Simulation summary

Calculations on Na₃AlF₆ in R3̄ with r2SCAN+rVV10 yield a ΔHf of -3.42 eV/atom. Measurements on Na3AlF6 (monoclinic, P21/c) find a formation enthalpy of -3317 kJ/mol (298.15 K).
With DFT-r2SCAN, we obtain for Li₂OsSi in P4/nmm a ΔHf of -0.33 eV/atom.
Calculations on CaThAs2 in R-3m with DFT-HSE06 yield a ΔHf of -1.53 eV/atom.
Calculations on Zr₆PdPb₂ in P6̄2m with DFT-r2SCAN yield a ΔHf of -0.38 eV/atom.
Calculations on BaCdAlH in P4/nmm with rev-vdW-DF2 yield a ΔHf of -0.30 eV/atom.
With DFT-r2SCAN, we obtain for SrPtGe in P213 a ΔHf of -1.00 eV/atom.
Calculations on CaSiB in P63/mmc with DFT-r2SCAN yield a ΔHf of -0.43 eV/atom.
Calculations on La₃NbSb₅ in P6₃/mcm with r2SCAN+rVV10 yield a ΔHf of -1.08 eV/atom.
Calculations on MgNi₂Si₂ in I4/mmm with DFT-r2SCAN yield a ΔHf of -0.40 eV/atom.
Calculations on PtSiS in Pbca with DFT-r2SCAN yield a ΔHf of -0.82 eV/atom.
Calculations on CaH in P4/nmm with vdW-DF3-opt2 yield a ΔHf of -0.48 eV/atom.
With DFT-r2SCAN, we obtain for Ba₂PbHfO₆ in Fm3̄m a ΔHf of -2.79 eV/atom.
With DFT-r2SCAN, we obtain for Na₂Tl in P3̄m1 a ΔHf of -0.11 eV/atom.
Calculations on Cd2PI in P-4m2 with r2SCAN+rVV10 yield a ΔHf of -0.33 eV/atom.
Calculations on Li₇BeB in P6̄m2 with DFT-r2SCAN yield a ΔHf of 0.11 eV/atom.
Calculations on SrMg₂Ag in Cmcm with DFT-r2SCAN yield a ΔHf of -0.20 eV/atom.
Calculations on BaCuH₃ in Pm3̄m with DFT-r2SCAN yield a ΔHf of -0.35 eV/atom.
Calculations on La5Cu4P4O4Cl2 in I4/mmm with DFT-r2SCAN yield a ΔHf of -2.18 eV/atom.
Calculations on half-Heusler TiIrSn with DFT-r2SCAN yield a ΔHf of -0.67 eV/atom.
Calculations on β-YbPdSn with DFT-r2SCAN yield a ΔHf of -0.89 eV/atom.
Calculations on NaUTeO₆ in Cm (spin polarisation off) with DFT-r2SCAN yield a ΔHf of -2.16 eV/atom.
With r2SCAN+D4, we obtain for Zr₂Te₅ in Pmm2 a ΔHf of -0.84 eV/atom.
Calculations on TlBa₄S₅ in I4/m with DFT-r2SCAN yield a ΔHf of -1.95 eV/atom.
Calculations on LaH₂S₂Cl in P2₁/m with DFT-r2SCAN yield a ΔHf of -1.43 eV/atom.
With DFT-r2SCAN, we obtain for HfMo₂ in P6₃/mmc a ΔHf of -0.14 eV/atom. In the lab, HfMo2 (Fd-3m) shows a formation enthalpy of -19.2 kJ/mol (powder, high-temperature direct synthesis calorimetry).
Calculations on K3RhSn in P4/nmm with DFT-PBEsol yield a ΔHf of -0.16 eV/atom.
Calculations on Li₃SiO₃F in Cmc2₁ with DFT-r2SCAN yield a ΔHf of -2.83 eV/atom.
With r2SCAN+rVV10, we obtain for CsNaHfF₆ in Pnma a ΔHf of -3.71 eV/atom.
Calculations on BaNb2O6 in P-31m with DFT-r2SCAN yield a ΔHf of -3.10 eV/atom.
With r2SCAN+rVV10, we obtain for Tl₃OBr in P6₃/mmc a ΔHf of -0.78 eV/atom.
Calculations on KAsS₂ in C2/c with r2SCAN+rVV10 yield a ΔHf of -0.75 eV/atom.
With DFT-r2SCAN, we obtain for YHg₃ in P6₃/mmc a ΔHf of -0.42 eV/atom.